DFT results

When Ba2TiO4 (space group I4/mmm) is calculated with PBEsol, the GH is 59.27 GPa, the Young's modulus (Voigt–Reuss–Hill average) is 151.8 GPa, the C11 is 213.0 GPa, the C12 is 78.18 GPa and the C13 is 68.61 GPa.
When Cs2AuF4 (space group I4/mmm) is calculated with SevenNet-l3i5 (machine-learned potential), the GH is 8.33 GPa, the Young's modulus (Voigt–Reuss–Hill average) is 22.68 GPa, the C11 is 39.46 GPa, the C12 is 17.18 GPa, the C13 is 21.06 GPa and the C33 is 49.62 GPa.
We ran PET-OMAD-S (machine-learned potential) on ordered AlP0.75As0.25 (space group I-42m) and found that its GH is 40.83 GPa, its Young's modulus (Voigt–Reuss–Hill average) is 104.4 GPa, its C11 is 114.8 GPa, its C12 is 60.28 GPa, its C13 is 60.48 GPa and its C33 is 114.8 GPa.
We ran PET-OMat-S (machine-learned potential) on C5SiN8 (space group I-4) and found that its GH is 215.8 GPa, its Young's modulus (Voigt–Reuss–Hill average) is 535.8 GPa, its C11 is 513.3 GPa, its C12 is 208.8 GPa, its C13 is 274.1 GPa and its C33 is 595.6 GPa.
When Pb2SiC (space group Cm) is calculated with MACE-MPA-0 (machine-learned potential), the GH is 11.81 GPa, the Young's modulus (Voigt–Reuss–Hill average) is 31.51 GPa, the Voigt-Reuss-Hill Poisson ratio ν_VRH is 0.335, the vL (polycrystal) is 2.489 km s⁻¹, the transverse acoustic velocity vT in polycrystalline form is 1.241 km s⁻¹ and the Debye temperature derived from elastic moduli is 142.5 K.
We ran CHGNet 0.3.0 (machine-learned potential) on CoCO3 (space group R-3c) and found that its GH is 5.27 GPa, its Young's modulus (Voigt–Reuss–Hill average) is 15.30 GPa, its Voigt-Reuss-Hill Poisson ratio ν_VRH is 0.451, its vL (polycrystal) is 3.808 km s⁻¹, its transverse acoustic velocity vT in polycrystalline form is 1.138 km s⁻¹ and its Debye temperature derived from elastic moduli is 181.0 K.
We ran GFN1-xTB (tight binding) on zinc-blende TiN and found that its GH is 48.97 GPa, its Young's modulus (Voigt–Reuss–Hill average) is 136.6 GPa and its energy difference ΔE vs. the rock salt (B1) structure is 92.53 meV per atom. When TiN (Fm-3m) is measured, the Young's modulus is 450 GPa (298 K). When TiN (cubic, Fm-3m) is measured, the shear modulus is 192 GPa.
We ran r2SCAN on B3 AgBr and found that its GH is 2.40 GPa, its Young's modulus (Voigt–Reuss–Hill average) is 7.01 GPa, its energy difference ΔE vs. the rock salt (B1) structure is 31.78 meV per atom, its Voigt-Reuss-Hill Poisson ratio ν_VRH is 0.464 and its vL (polycrystal) is 2.626 km s⁻¹. In the lab, AgBr (Fm-3m) shows a shear modulus of 8.8 GPa, a Young's modulus of 24.7 GPa and a longitudinal speed of sound of 3.06 km/s (low temperature, LA phonon velocity near zone centre). In the lab, AgBr (rock salt, Fm-3m) shows a Poisson's ratio of 0.399 (single crystal, 300 K, Hill average of measured single-crystal constants, ultrasonic pulse).
When Al2TeSe (space group R3m) is calculated with PET-OMat-S+D3(BJ) (machine-learned potential), the GH is 16.71 GPa, the Young's modulus (Voigt–Reuss–Hill average) is 41.69 GPa, the C11 is 80.41 GPa, the C12 is 21.83 GPa, the C13 is 7.76 GPa and the C33 is 36.07 GPa.
When β-LiPb (space group Pm-3m) is calculated with PET-MAD-S 1.6 (machine-learned potential), the GH is 10.25 GPa, the Young's modulus (Voigt–Reuss–Hill average) is 28.05 GPa, the C11 is 47.29 GPa, the C12 is 29.61 GPa, the C44 is 11.31 GPa and the Voigt-Reuss-Hill Poisson ratio ν_VRH is 0.368.
When wurtzite InN (space group P63mc) is calculated with PBEsol (remark: doubtful), the GH is 53.30 GPa, the Young's modulus (Voigt–Reuss–Hill average) is 141.3 GPa, the C11 is 213.4 GPa, the C12 is 106.9 GPa, the C13 is 88.41 GPa and the C33 is 221.5 GPa. In experiments on it, the C12 is 104 GPa (wurtzite, 300 K). In experiments on InN (P63mc), the C11 is 225 GPa (film, grazing-incidence inelastic x-ray scattering), the C13 is 108 GPa (film, grazing-incidence inelastic x-ray scattering) and the C33 is 265 GPa (film, grazing-incidence inelastic x-ray scattering).
When Co2NCl (space group P-4m2) is calculated with PBE, the GH is 27.79 GPa, the Young's modulus (Voigt–Reuss–Hill average) is 76.54 GPa, the C11 is 201.1 GPa, the C12 is 25.12 GPa, the C13 is 67.02 GPa and the C33 is 222.6 GPa.
We ran PBEsol on cubic ScN and found that its GH is 166.1 GPa, its Young's modulus (Voigt–Reuss–Hill average) is 395.7 GPa, its C11 is 427.7 GPa, its C12 is 106.5 GPa, its C44 is 169.9 GPa and its Voigt-Reuss-Hill Poisson ratio ν_VRH is 0.191.
When Al4PBi2Sb (space group Pmm2) is calculated with PET-OMat-S (machine-learned potential), the GH is 27.23 GPa and the Young's modulus (Voigt–Reuss–Hill average) is 68.82 GPa.
We ran MACE-MPA-0 (machine-learned potential) on PbSrNb2O6 (space group P4/mmm) and found that its GH is 57.11 GPa, its Young's modulus (Voigt–Reuss–Hill average) is 154.3 GPa, its C11 is 306.1 GPa, its C12 is 108.9 GPa, its C13 is 110.4 GPa and its C33 is 280.6 GPa.
When TlInAsCl (space group Fmmm) is calculated with PET-OMat-S (machine-learned potential), the GH is 8.17 GPa and the Young's modulus (Voigt–Reuss–Hill average) is 21.67 GPa.